DFT results

triclinic ordered Hf0.5Ti0.5MoO5 in P-1, no. 2 (under uniaxial strain of +2.4% in the [001] direction) was studied in GGA-PBEsol, where its strain energy Es equals 6.279 meV per atom and its longitudinal stress in uniaxial tension (+) or compression (−) equals 5.327 GPa. tetragonal MnNi6Zn in P4/mmm, no. 123 was studied in LDA, where its volume per atom equals 10.4 Å³ per atom. Within PBEsol+DMFT, hexagonal FeB in P-6m2, no. 187 is found to have a largest lasting magnetic moment of any d shell in the paramagnetic regime of 0.169 μ_B, a highest instantaneous on-site magnetic moment of the d electrons of 1.639 μ_B and a quasiparticle mass enhancement of 1.386. Within GGA-PBEsol, cubic Y3Tl in Pm-3m, no. 221 (-1.5% (111) biaxial strain) is found to have a volume per atom of 26.8 Å³ per atom. C18H16S2 in P21/c was studied in r2SCAN+D3(BJ) (remark: without LO-TO splitting), where its highest optical phonon frequency at Γ equals 3187 cm-1. Within GGA-PBEsol, trigonal ordered Sn0.5625Si0.4375 in P3m1, no. 156 (under an applied pressure of 4 GPa) is found to have a volume per atom of 25.9 Å³ per atom. Within r2SCAN+D3(BJ), orthorhombic TiSe3 in Cmcm, no. 63 (+1.2% (010) biaxial strain) is found to have an a-axis length of 5.373 Å, a lattice constant b of 18.45 Å, a lattice constant c of 3.591 Å, a volumetric mass density of 5.314 g/cc, a ⟨dNN⟩ of 2.456 Å and a minimum first-shell distance around Se of 2.317 Å. Within r²SCAN, tetragonal PtRhNiAl3 in P4mm, no. 99 (under uniaxial strain of -1.2% in the [110] direction) is found to have a strain averaged over the two transverse directions of 0.466 %. Within TASK, orthorhombic Au2GeSe3 in Cmc2_1, no. 36 is found to have a calculated Eg (direct) of 1.769 eV. orthorhombic ordered Hf0.25Zr0.25Ti0.5NbGe in Amm2, no. 38 (under uniaxial strain of +2% in the [100] direction, other dimensions fixed) was studied in vdW-DF2, where its DOS near EF (about ±0.4 eV) equals 0.602 states/eV per atom. Within HSE, VPd4Si5 in P3m1 is found to have a calculated bandgap of 0.00 eV. hexagonal Ca3Mg3In2Ga in P-62m, no. 189 was studied in r2SCAN+SOC (remark: doubtful), where its DOS near EF (about ±0.2 eV) equals 0.485 states/eV per atom. tetragonal Y6Cu4AgAu in I4/mmm, no. 139 was studied in GAM, where its volume per atom equals 23.1 Å³ per atom. Within r²SCAN, rhombohedral WAl2Mo2C5 in R3m, no. 160 is found to have a DOS near EF (about ±0.2 eV) of 0.355 states/eV per atom. cubic YFe2 in Fd-3m, no. 227 was studied in GGA-PBEsol, where its DOS near EF (about ±0.2 eV) equals 0.954 states/eV per atom, its spin polarization P close to the Fermi level equals 0.66 % and its maximum spin magnetic moment on a single atom equals 1.696 μ_B. Measurements on it find an ordered moment of 1.77 μB (cubic, for Fe, from net magnetization and neutron Y moment). Within RPA@r2SCAN, orthorhombic KNbO3 (remark: doubtful: it includes the strain energy of another functional's geometry) is found to have an E_form of -2.69 eV atom⁻¹. As measured, it has a formation enthalpy of -1336 kJ/mol, or -2.769 eV/atom (orthorhombic perovskite, powder, 298 K, oxide melt solution calorimetry with thermochemical cycle). orthorhombic MgV2O5 in Cmcm, no. 63 ([001]–[100] shear strain: +3.38%) was studied in LAK, where its maximum spin magnetic moment on a single atom equals 1.031 μ_B. monoclinic SrCo2GeP in Cm, no. 8 was studied in MACE-MPA-0 (machine-learned potential), where its Hill-averaged shear modulus GH equals 36.85 GPa, its polycrystalline Young's modulus (Hill) equals 93.61 GPa, its Γ-point frequency of the computational cell's topmost phonon branch equals 355.5 cm-1, its energy relative to the ordered I4mm structure equals 1.878 meV per atom, its Poisson's ratio (Voigt–Reuss–Hill average) equals 0.270 and its vL (polycrystal) equals 4.440 km s⁻¹. monoclinic ordered CuAlSe1.5Te0.5 in Pm, no. 6 was studied in HSE06+D3(BJ) (remark: doubtful), where its calculated Eg (direct) equals 0.632 eV. Within r²SCAN, PdPbI6 in R-3m (+0.75% biaxial strain in the (0001) plane) (remark: doubtful: the k-mesh, or the interpolation on it, may be too coarse) is found to have a DOS near EF (about ±0.2 eV) of 0.412 states/eV per atom. orthorhombic AuCo2Sn2 in Pmma, no. 51 was studied in r²SCAN, where its volume per atom equals 16.5 Å³ per atom. Within HISS, tetragonal Sm4SbSe3 in I4/mmm, no. 139 (-2% (001) biaxial strain) (remark: doubtful: the cells may be in different spin or electronic states, so their differences needn't come from the stated change) is found to have a maximum spin magnetic moment on a single atom of 5.822 μ_B. Within HSE, hexagonal Pt2In in P6_3/mmc, no. 194 is found to have a DOS near EF (about ±0.2 eV) of 0.212 states/eV per atom. monoclinic Na2HfCl4Br2 in C2/m, no. 12 was studied in HSE, where its calculated Eg (direct) equals 5.152 eV. Within HSE, MnB in I41/amd (remark: doubtful) is found to have an E_form of -0.08 eV atom⁻¹. Measurements on MnB (Pnma) find a formation enthalpy of -75.3 kJ/mol, or -0.39 eV/atom (298 K). triclinic Nb2W2CN2 in P1, no. 1 was studied in HSE, where its calculated bandgap equals 0.00 eV. alpha2-Ti3Al ((10-10) plane strained biaxially by +2.4%, remaining dimensions unchanged) was studied in r2SCAN+D3(BJ)-ATM, where its calculated bandgap equals 0.00 eV. In experiments on unstrained Ti3Al (P63/mmc), the band gap is 0 eV (metallic, no gap). triclinic C22H12N2O2S in P-1, no. 2 was studied in LDA (remark: doubtful), where its hole eff. mass (directional harmonic avg.) equals 5.871 m_e. Within r²SCAN, orthorhombic K2VCl3F in Immm, no. 71 (ferromagnetically ordered) is found to have an a-axis length of 4.153 Å, a lattice constant b of 4.955 Å, a lattice constant c of 15.93 Å, a volumetric mass density of 2.579 g/cc and a ⟨dNN⟩ of 2.555 Å. Within r²SCAN, PuPt2 in Fd-3m is found to have a spin polarization P close to the Fermi level of 69.98 % and a maximum spin magnetic moment on a single atom of 5.146 μ_B. Within PET-OMat-S (machine-learned potential), trigonal Hg5CdS3Se3 in P3m1, no. 156 is found to have a volume per atom of 28.8 Å³ per atom. triclinic C32H30O8S2 in P-1, no. 2 (under an applied pressure of 1.5 GPa) was studied in HSE06+D3(BJ) (remark: doubtful: the result may have an error that comes from the set-up or the analysis), where its me* equals 3.79 m_e.